- beta1-Cu3Al in No. 225: WC density of states within about 0.2 eV of the Fermi level 0.273 states/eV per atom, mean Fermi velocity 11.69 10⁵ m/s
- rhombohedral LaTiRu2O6 in No. 146: MACE-MPA-0 (machine-learned potential) formation energy -2.09 eV/atom
- Ta7Mn6Si8 in P2/m: GGA-PBE volume 14.2 Å³/atom
- KFe2S6 in Fd-3m, at 2 GPa: GGA-PBE (remark: not the ground state) density of states within about 0.4 eV of the Fermi level 0.787 states/eV per atom, spin polarisation near the Fermi level -29.01 %, largest spin moment on one atom 1.626 μB
- tetragonal CrNbN2 in No. 123: GGA-PBEsol (remark: without LO-TO splitting) highest zone-center phonon frequency 542 cm-1
- orthorhombic tungstic oxide (WO3) in No. 63: GGA-PBE volume 14.4 Å³/atom; vs measured: WO3 (P21/c): volume 13.22 Å³/atom (diffraction)
- TaNbSe2S2I4, sheet, uniaxial strain of +3% in the sheet plane, transverse to the shortest primitive vector: GGA-PBEsol mean electron effective mass 1.03 m_e
- cubic Ca2SbPO6 in No. 225: MACE-MPA-0 (machine-learned potential) lowest optical phonon at the zone centre (negative if imaginary) -211.9 cm⁻¹
- monoclinic ordered HgS0.25Se0.75 in No. 8: Stillinger-Weber (force field) volume 27.3 Å³/atom
- monoclinic Ag2In2Si in No. 8: GGA-PBEsol formation energy 0.17 eV/atom
- orthorhombic ordered Sc0.8Al0.2N in No. 71, +4.5% biaxial strain in (001), no Poisson relaxation: HSE03 computed smallest direct gap 1.749 eV
- CoPtNi4Cu2 in P3m1, at 7.5 GPa: GGA-PBEsol net magnetic moment 0.52 μB/atom
- langasite-type Ba3Ga3Si2NbO14, shear strain of +5.4% between the [1-100] and [0001] directions: GGA-PBEsol mean distance to the nearest neighbour 1.856 Å, shortest distance from Si to its first shell of neighbours 1.605 Å, longest distance from Si to its first shell of neighbours 1.661 Å
- WSeTe in R3m: rev-vdW-DF2 volume 23.0 Å³/atom
- monoclinic KNaPt4Se3S3 in No. 8, +1.6% biaxial strain in (001), no Poisson relaxation: PET-OMAD-S+D3(BJ) (machine-learned potential) energy relative to the unstrained cell 4.033 meV/atom, mean in-plane stress, positive in tension 1.876 GPa
- cubic thallium calcium chloride (TlCaCl3) in No. 221: MACE-MPA-0 (machine-learned potential) longitudinal speed of sound in a polycrystal 3.228 km/s, transverse speed of sound in a polycrystal 1.719 km/s, elastic Debye temperature 180.8 K